{"formula": "ordered Hf0.5Zr0.5O2", "sg": "P-4m2", "case": "+1% biaxial strain in the (001) plane", "xc": "PET-OMat-S (machine-learned potential)", "average volume per atom [Å³/atom]": 11.6}
{"formula": "Heusler TiCo2Sn", "xc": "DFT-LDA", "average volume per atom [Å³/atom]": 13.1, "experiment": "volume = 14.02 Å³/atom (diffraction)"}
{"formula": "Ba2PbSnO6", "sg": "P4/mmm", "case": "+0.5% biaxial strain in the (001) plane", "xc": "r2SCAN meta-GGA", "average volume per atom [Å³/atom]": 15.1}
{"formula": "YSc2N3", "sg": "P-3m1", "xc": "PET-OMAD-S+D3(BJ) (machine-learned potential)", "average volume per atom [Å³/atom]": 11.9}
{"formula": "4H-silicon carbide", "sg": "P63mc", "case": "at 10 GPa", "xc": "Tersoff (force field)", "average volume per atom [Å³/atom]": 9.7, "experiment": "SiC (R3m) at ambient pressure: volume = 10.33 Å³/atom (diffraction)"}
{"formula": "CrTiCN", "sg": "Cm", "xc": "PW91", "average volume per atom [Å³/atom]": 9.4}
{"formula": "SrVPb2", "sg": "I4/mmm", "xc": "DFT (PBEsol)", "average volume per atom [Å³/atom]": 27.9}
{"formula": "Mn3Sn", "sg": "P63/mmc", "case": "spins ferromagnetic", "xc": "DFT (PBEsol)", "average volume per atom [Å³/atom]": 13.2}
{"formula": "wurtzite BeO", "sg": "P63mc", "xc": "TPSS", "average volume per atom [Å³/atom]": 7.0, "experiment": "volume = 6.90 Å³/atom (diffraction)"}
{"formula": "ordered Sn0.1Si0.4Ge0.5", "sg": "I-4m2", "xc": "r2SCAN meta-GGA", "average volume per atom [Å³/atom]": 22.6}
{"formula": "SiO2", "sg": "Fddd", "case": "+2.4% uniaxial strain along [001]", "xc": "non-SCC DFTB (tight binding)", "average volume per atom [Å³/atom]": 13.1, "experiment": "unstrained SiO2 (P3221): volume = 12.56 Å³/atom (298 K, diffraction)"}
{"formula": "Na3LiV2O7", "sg": "C2221", "xc": "PBE+U", "average volume per atom [Å³/atom]": 13.9}
{"formula": "theta-aluminum oxide", "xc": "rigid-ion Morse (force field)", "average volume per atom [Å³/atom]": 8.9, "experiment": "volume = 9.37 Å³/atom (diffraction)"}
{"formula": "PbZn3Te4", "sg": "P3m1", "xc": "DFT (PBE)", "average volume per atom [Å³/atom]": 33.4}
{"formula": "LaScTa2O8", "sg": "P2", "xc": "SevenNet-l3i5 (machine-learned potential)", "average volume per atom [Å³/atom]": 13.1}
{"formula": "ordered Ge0.625Si0.375", "sg": "Cm", "case": "+1% biaxial strain in the (001) plane", "xc": "r2SCAN meta-GGA", "average volume per atom [Å³/atom]": 22.0}
{"formula": "NaCl-type lanthanum phosphide", "xc": "PET-OMat-S (machine-learned potential)", "average volume per atom [Å³/atom]": 27.7, "experiment": "volume = 27.34 Å³/atom (diffraction)"}
{"formula": "Nb2O5 (niobium(V) oxide)", "sg": "I4/mmm", "case": "at 7.5 GPa", "xc": "DFT (PBEsol)", "average volume per atom [Å³/atom]": 17.8, "experiment": "Nb2O5 (C2/c) at ambient pressure: volume = 11.91 Å³/atom (diffraction)"}
{"formula": "monoclinic sodium hydroxide", "xc": "CHGNet 0.3.0 (machine-learned potential)", "remark": "doubtful", "average volume per atom [Å³/atom]": 11.3, "experiment": "volume = 10.98 Å³/atom (diffraction)"}
{"formula": "YInF6", "sg": "P4/mmm", "case": "-1.5% biaxial strain in the (110) plane", "xc": "r2SCAN+SOC", "average volume per atom [Å³/atom]": 18.9}
{"formula": "ZnAl", "sg": "Pm-3m", "xc": "r2SCAN meta-GGA", "average volume per atom [Å³/atom]": 15.5}
{"formula": "Se (selenium)", "sg": "P3121", "case": "+2% uniaxial strain along [0001]", "xc": "optB88-vdW", "average volume per atom [Å³/atom]": 26.8, "experiment": "unstrained Se (P3121): volume = 26.10 Å³/atom (diffraction)"}
{"formula": "NbTiN2", "sg": "P-6m2", "xc": "DFT (PBEsol)", "average volume per atom [Å³/atom]": 9.9}
{"formula": "ZnPb3O4", "sg": "P4mm", "xc": "PBE+D3(BJ)", "average volume per atom [Å³/atom]": 18.4}
{"formula": "Na2YTe2F", "sg": "Cmmm", "xc": "SevenNet-0 (machine-learned potential)", "average volume per atom [Å³/atom]": 29.3}
{"formula": "CsCu4As3", "sg": "P4/mmm", "xc": "DFT (PBE)", "average volume per atom [Å³/atom]": 21.4}
{"formula": "Ca2CdZn2O5", "sg": "R3m", "xc": "MACE-MPA-0 (machine-learned potential)", "average volume per atom [Å³/atom]": 15.6}
{"formula": "ordered CdSe0.5Te0.5", "sg": "R3m", "xc": "DFT (PBEsol)", "average volume per atom [Å³/atom]": 31.2}
{"formula": "InGa3N3As", "sg": "P3m1", "xc": "DFT-LDA", "average volume per atom [Å³/atom]": 14.6}
{"formula": "TaWMo", "sg": "Amm2", "xc": "r2SCAN meta-GGA", "average volume per atom [Å³/atom]": 16.5}
{"formula": "CuInO2 (copper indium oxide)", "sg": "R3m", "case": "+1.5% uniaxial strain along [11-20]", "xc": "DFT (PBE)", "average volume per atom [Å³/atom]": 14.2, "experiment": "unstrained CuInO2 (R-3m): volume = 13.60 Å³/atom (diffraction)"}
{"formula": "CaTaSbO6", "sg": "F-43m", "xc": "LDA+U", "average volume per atom [Å³/atom]": 13.1}